Calculated properties

[GFN1-xTB (tight binding)] ordered AlP₀.₅As₀.₅ [P3m1, No. 156], under biaxial strain of -1.5% in the (112̄0) plane: strain energy = 3.844 meV per atom, direction-averaged in-plane stress σ_ip (positive for tension) = -1.893 GPa
[r2SCAN meta-GGA] TaNb3C4 [Pmm2]: DOS within ~0.2 eV of E_F = 0.433 states/eV per atom
[DFT (PBE)] CdZrCSe [P3m1], +1% uniaxial strain along [0001]: wavenumber of the lowest-lying optical phonon at the Brillouin zone centre (negative if imaginary) = 72.39 cm^-1
[DFT-LDA] ordered Na₀.₅Li₀.₅Ta₀.₅Nb₀.₅O₃ [C2, No. 5]: hole effective mass (harmonic mean over directions) = 1.978 m₀
[DFT-LDA] ordered W₀.₅Mo₀.₅PBr [P6̄m2, No. 187], P = 0.5 GPa: computed band-gap energy = 0.00 eV
[DFT (PBE)] LaScTa₂S₈ [Cm, No. 8]: d_avg (S site to first-shell neighbours) = 2.514 Å
[DFT (PBEsol)] YSc₂InN₄ [R3̄m, No. 166], under biaxial strain of +1% in the (101̄0) plane: lattice parameter a = 3.273 Å, c = 32.03 Å, crystal density = 5.817 g cm⁻³, nearest-neighbor distance averaged over all atoms = 2.281 Å, minimum first-shell distance around Y = 2.376 Å, longest Y bond length in the first coordination shell = 2.387 Å
[PBE+D3(BJ)] WSTe [P6̄m2, No. 187] (remark: doubtful: the gap is so narrow that the bands may be crossed or inverted): computed band-gap energy = 0.02 eV
[DFT (PBE)] GdVO4 [I41/amd], -1% biaxial strain in the (001) plane: highest spin moment of any atom = 6.777 μ_B, strain energy = 2.171 meV per atom, direction-averaged in-plane stress σ_ip (positive for tension) = -2.227 GPa
[PBE+D3] wurtzite InSb, uniaxial [11̄00] strain of +1.6%: average volume per atom = 36.2 Å3/atom [measured: unstrained InSb (F-43m): volume = 33.98 Å³/atom (diffraction)]
[DFT (PBE)] Ag3In3N2Bi2 [P4mm]: DOS within ~0.2 eV of E_F = 0.428 states/eV per atom
[rigid-ion Morse (force field)] SnGe2SiO8 [Cmmm], -1.5% uniaxial strain along [100], other dimensions held: strain energy = 3.572 meV per atom, tension-positive uniaxial stress = -8.016 GPa
[r2SCAN meta-GGA] BaCoInF₇ [C2/c, No. 15]: net magnetization = 0.00 μB per atom
[r2SCAN meta-GGA] Ag₃SeS₂ [P4/mmm, No. 123]: computed band-gap energy = 0.00 eV
[PET-OMat-S (machine-learned potential)] TaMoCo₄ [F4̄3m, No. 216]: polycrystalline shear modulus in the Voigt-Reuss-Hill approximation = 116.9 GPa, Hill-averaged Young's modulus = 296.8 GPa, elastic constant C11 = 352.8 GPa, elastic constant C12 = 145.0 GPa, elastic constant C44 = 126.5 GPa, Poisson's ratio (Voigt–Reuss–Hill average) = 0.269
[WC] Ge: average volume per atom = 23.6 Å3/atom [measured: volume = 22.63 Å³/atom (298 K, diffraction)]
[PBE+D3(BJ)] BPO₄ [I222, No. 23]: computed band-gap energy = 5.97 eV
[r2SCAN+rVV10] CdSb [Pbca], -3% biaxial strain in the (010) plane: direction-averaged in-plane stress σ_ip (positive for tension) = -2.493 GPa
[PBE+D3(BJ)] ordered In₀.₅Ga₀.₅Te [P6̄m2, No. 187]: wavenumber of the lowest-lying optical phonon at the Brillouin zone centre (negative if imaginary) = 21.41 cm^-1
[r2SCAN meta-GGA] VNbSiN [R3m, No. 160], P = 3 GPa: relative volume variation = -1.541 %
[HSE06@PBE] B20 RuGe [P2₁3, No. 198], P = 8 GPa (remark: doubtful: the step to a band edge, which was taken from another method's bands, may not hold here): computed direct band gap = 0.362 eV [measured: RuGe (B20 cubic, P213) at ambient pressure: band gap = 0.15 eV (ceramic, electrical resistivity)]
[GW (G₀W₀@PBE)] CdZnSe2 [P-4m2]: computed band-gap energy = 1.37 eV [measured: CdZnSe2 (alloy, F-43m): band gap = 2.1 eV (experimental value quoted from Adachi's 2009 compilation)]
[MACE-MPA-0 (machine-learned potential)] FeB-type TiSi, under biaxial strain of +1% in the (100) plane: strain energy = 2.043 meV per atom, direction-averaged in-plane stress σ_ip (positive for tension) = 2.228 GPa
[DFT (PBEsol)] ordered Ba₀.₅Sr₀.₅TiO₃ [Amm2, No. 38], under biaxial strain of +1.2% in the (001) plane (remark: without LO-TO splitting): top zone-centre optical mode = 682 cm^-1